Simulation summary

At the PBEsol level, Ge4 O1 Sc8 (R-3m) (at 5 GPa) shows a lattice constant a of 6.410 Å, a lattice constant c of 19.77 Å, a density of 4.717 g/cm³, a mean distance to the nearest neighbour of 2.449 Å and a mean distance from the O site to its 6 nearest neighbours of 2.195 Å.

According to PBEsol, K1 Pr1 S2 (R-3m) ((0001) in-plane biaxial strain of +0.8%) has a lattice constant a of 4.156 Å, a lattice constant c of 21.60 Å, a density of 3.764 g/cm³ and a strain normal to the (0001) plane of -0.733 %. Experiment gives unstrained K1 Pr1 S2 (α-NaFeO2 type, R-3m) a = 4.185, c = 21.75 Å (X-ray diffraction).

According to PBEsol, Co2 Fe2 Pd3 (R3m) has a lattice constant a of 2.668 Å, a lattice constant c of 43.42 Å, a density of 10.21 g/cm³, a mean distance to the nearest neighbour of 2.485 Å, a shortest distance from Pd to its first shell of neighbours of 2.595 Å and a longest distance from Pd to its first shell of neighbours of 2.805 Å.

At the r2SCAN level, Cu3 Ir1 Sc4 (P4/mmm) shows a lattice constant a of 3.208 Å, a lattice constant c of 13.09 Å, a density of 6.935 g/cm³ and a mean distance to the nearest neighbour of 2.790 Å.

At the r2SCAN level, P1 Sb1 (C2/m) (at 0.5 GPa) shows a lattice constant a of 11.73 Å, a lattice constant b of 3.191 Å, a lattice constant c of 6.109 Å, a density of 4.642 g/cm³, a mean distance to the nearest neighbour of 2.386 Å and a shortest distance from P to its first shell of neighbours of 2.201 Å.

At the PBEsol level, Ag1 Ni1 Pd6 (P4/mmm) (uniaxial strain ∥ [001]: -0.5%) shows a lattice constant a of 3.869 Å, a lattice constant c of 7.641 Å, a density of 11.69 g/cm³, a mean distance to the nearest neighbour of 2.680 Å, a shortest distance from Ni to its first shell of neighbours of 2.661 Å and a longest distance from Ni to its first shell of neighbours of 2.736 Å.

At the r2SCAN level, Ge2 Mo5 Ti1 (P-4m2) (at 8 GPa) shows a lattice constant a of 4.911 Å, a lattice constant c of 4.841 Å, a density of 9.568 g/cm³, a mean distance to the nearest neighbour of 2.504 Å, a shortest distance from Mo to its first shell of neighbours of 2.421 Å and a longest distance from Mo to its first shell of neighbours of 3.008 Å.

At the PBEsol level, Mn1 Sb2 Yb1 (P4/nmm) (all spins aligned parallel) shows a lattice constant a of 4.201 Å, a lattice constant c of 9.869 Å, a density of 8.993 g/cm³ and a mean distance to the nearest neighbour of 2.859 Å. As measured, Mn1 Sb2 Yb1 (tetragonal HfCuSi2 type, P4/nmm) has a = 4.322, c = 10.828 Å (single crystal, 300 K, single-crystal X-ray diffraction).

According to PBEsol, In1 Mn2 Rh3 (P4/mmm) (uniaxial strain ∥ [001]: -1.6%) has a lattice constant a of 3.069 Å, a lattice constant c of 9.069 Å, a density of 10.37 g/cm³, a mean distance to the nearest neighbour of 2.620 Å, a shortest distance from In to its first shell of neighbours of 2.742 Å and a longest distance from In to its first shell of neighbours of 3.095 Å.

At the HSE06+D3 level, BiSeCl (P21/m) shows a lattice constant a of 6.226 Å, a lattice constant b of 4.108 Å, a lattice constant c of 7.211 Å, a density of 5.824 g/cm³, a mean distance to the nearest neighbour of 2.842 Å and a β of the conventional cell of 90.86 °.

At the PBEsol level, Au2InSn (Pmmn) (started as Pmmn) shows a lattice constant a of 4.244 Å, a lattice constant b of 5.596 Å, a lattice constant c of 7.432 Å, a density of 11.80 g/cm³, a mean distance to the nearest neighbour of 2.805 Å and a shortest distance from Au to another atom of 2.783 Å.

According to r2SCAN, Cu3 Hf2 Pt3 (Pmmm) (at 4.5 GPa) has a lattice constant a of 3.936 Å, a lattice constant b of 3.981 Å, a lattice constant c of 7.604 Å, a density of 15.79 g/cm³, a mean distance to the nearest neighbour of 2.730 Å and a shortest distance from Pt to its first shell of neighbours of 2.730 Å.

At the PBEsol level, Co3 Cu1 (P-6m2) ((0001) in-plane biaxial strain of +0.8%) shows a lattice constant a of 2.481 Å, a lattice constant c of 8.037 Å, a density of 9.317 g/cm³, a mean distance to the nearest neighbour of 2.429 Å, a shortest distance from Cu to its first shell of neighbours of 2.481 Å and a longest distance from Cu to its first shell of neighbours of 2.524 Å.

According to PBEsol, ordered Sr0.5Ca0.5Se2 (C2/m) has a lattice constant a of 7.724 Å, a lattice constant b of 5.591 Å, a lattice constant c of 7.638 Å, a density of 4.472 g/cm³ and a mean distance to the nearest neighbour of 2.774 Å.

At the r2SCAN level, CaZn3In (I4mm) (+1% biaxial strain in the (100) plane) shows a lattice constant a of 4.285 Å, a lattice constant c of 11.37 Å, a density of 5.587 g/cm³, a mean distance to the nearest neighbour of 2.694 Å, a shortest distance from Zn to its first shell of neighbours of 2.524 Å and a longest distance from Zn to its first shell of neighbours of 3.061 Å.

According to HSE06+D3, α-HgS ((11-20) in-plane biaxial strain of +0.75%) (remark: doubtful: two programs disagree under rev-vdW-DF2) has a lattice constant a of 4.300 Å. Measurements on unstrained HgS (α, cinnabar, P3121) find a = 4.149, c = 9.495 Å.

According to r2SCAN, Ca3 Cu2 O5 (Immm) has a lattice constant a of 3.221 Å, a lattice constant b of 3.809 Å, a lattice constant c of 19.85 Å, a density of 4.463 g/cm³ and a mean distance to the nearest neighbour of 2.057 Å.

According to r2SCAN, Ca1 La1 Te4 Y2 (P2/m) has a lattice constant a of 7.714 Å, a lattice constant b of 4.428 Å, a lattice constant c of 7.729 Å, a density of 5.776 g/cm³, a mean distance to the nearest neighbour of 3.112 Å and a β of the conventional cell of 109.2 °.

At the r2SCAN level, Cl10 Li1 Na1 Sn4 (I422) shows a lattice constant a of 7.892 Å, a lattice constant c of 13.52 Å, a density of 3.388 g/cm³, a mean distance to the nearest neighbour of 2.668 Å, a shortest distance from Li to its first shell of neighbours of 3.048 Å and a longest distance from Li to its first shell of neighbours of 3.048 Å.

According to r2SCAN, Ca2 Ge1 Nb2 Sn1 (Cmcm) (uniaxial strain ∥ [010]: +1%) has a lattice constant a of 5.824 Å, a lattice constant b of 16.77 Å, a lattice constant c of 5.816 Å, a density of 5.347 g/cm³, a mean distance to the nearest neighbour of 2.902 Å and a shortest distance from Sn to its first shell of neighbours of 2.931 Å.

At the PBEsol level, Ge2 Mn1 Ni1 Sr1 (I-4m2) ((110) in-plane biaxial strain of -1%) shows a lattice constant a of 4.130 Å, a lattice constant c of 10.40 Å, a density of 6.490 g/cm³, a mean distance to the nearest neighbour of 2.559 Å, a shortest distance from Ge to its first shell of neighbours of 2.397 Å and a longest distance from Ge to its first shell of neighbours of 2.397 Å.

According to HSE06, Ag1 Cu2 F8 Sc1 (I-4) has a lattice constant a of 5.355 Å, a lattice constant c of 10.58 Å, a density of 4.727 g/cm³, a mean distance to the nearest neighbour of 1.961 Å, a shortest distance from Sc to its first shell of neighbours of 2.079 Å and a longest distance from Sc to its first shell of neighbours of 2.241 Å.

According to r2SCAN, Ag4 Al1 Zn5 (P4/mmm) has a lattice constant a of 2.888 Å, a lattice constant c of 18.63 Å, a density of 8.394 g/cm³ and a mean distance to the nearest neighbour of 2.752 Å.

According to r2SCAN, Ba2 In4 Ir1 Pt1 (Amm2) (uniaxial strain ∥ [010]: -1%) has a lattice constant a of 8.148 Å, a lattice constant b of 4.471 Å, a lattice constant c of 11.69 Å, a density of 8.742 g/cm³, a mean distance to the nearest neighbour of 2.899 Å and a shortest distance from Ba to its first shell of neighbours of 3.171 Å.

At the HSE06 level, Mg4 S1 Se4 Zn1 (P1) (uniaxial strain ∥ [001]: -3%) shows a lattice constant a of 5.896 Å, a lattice constant b of 7.203 Å, a lattice constant c of 6.936 Å, a density of 3.448 g/cm³, a mean distance to the nearest neighbour of 2.462 Å and a shortest distance from S to its first shell of neighbours of 2.371 Å.

According to r2SCAN, BaCoGa6 (P4/mmm) (at 15 GPa) has a lattice constant a of 4.094 Å, a lattice constant c of 7.875 Å, a density of 7.732 g/cm³, a mean distance to the nearest neighbour of 2.500 Å, a shortest distance from Co to its first shell of neighbours of 2.400 Å and a longest distance from Co to its first shell of neighbours of 2.400 Å.

At the r2SCAN level, Ag1 Bi2 Hg1 Sr2 (P3m1) ((0001) in-plane biaxial strain of -1.5%) shows a lattice constant a of 4.844 Å, a lattice constant c of 18.46 Å, a density of 7.983 g/cm³, a mean distance to the nearest neighbour of 3.066 Å, a shortest distance from Ag to its first shell of neighbours of 2.797 Å and a longest distance from Ag to its first shell of neighbours of 2.802 Å.

At the PBEsol level, Al3 Mn2 Pt1 (Pmmm) (all spins aligned parallel) (remark: doubtful: the k-mesh, or the interpolation on it, may be too coarse) shows a lattice constant a of 2.928 Å and a lattice constant b of 3.042 Å.

At the HSE06 level, Ag2 Cd1 S2 Se2 Si1 (C2) (uniaxial strain ∥ [010]: +1.6%) shows a lattice constant a of 13.04 Å, a lattice constant b of 5.782 Å, a lattice constant c of 5.653 Å, a density of 4.973 g/cm³, a mean distance to the nearest neighbour of 2.335 Å and a shortest distance from Cd to its first shell of neighbours of 2.600 Å.

At the HSE06 level, InGa4P4Sb (Imm2) (-1% biaxial strain in the (001) plane) shows a lattice constant a of 3.949 Å, a lattice constant b of 20.02 Å, a lattice constant c of 5.698 Å, a density of 4.713 g/cm³, a mean distance to the nearest neighbour of 2.405 Å and a shortest distance from Sb to its first shell of neighbours of 2.608 Å.

At the r2SCAN level, Ba1 Co2 O5 Y1 (P4/mmm) (spin polarization neglected) shows a lattice constant a of 3.802 Å, a lattice constant c of 7.362 Å, a density of 6.617 g/cm³ and a mean distance to the nearest neighbour of 2.062 Å. As measured, Ba1 Co2 O5 Y1 (P4/mmm) has a = 3.891, c = 7.499 Å (diffraction).

According to r2SCAN, B11 TiAg (P4/nmm) (uniaxial strain ∥ [110]: +0.8%) has a lattice constant a of 2.904 Å, a lattice constant c of 8.137 Å, a density of 7.535 g/cm³, a mean distance to the nearest neighbour of 2.843 Å, a shortest distance from Ti to its first shell of neighbours of 2.781 Å and a longest distance from Ti to its first shell of neighbours of 2.939 Å. Experimentally, unstrained TiAg (P4/nmm) has a = 2.903 Å.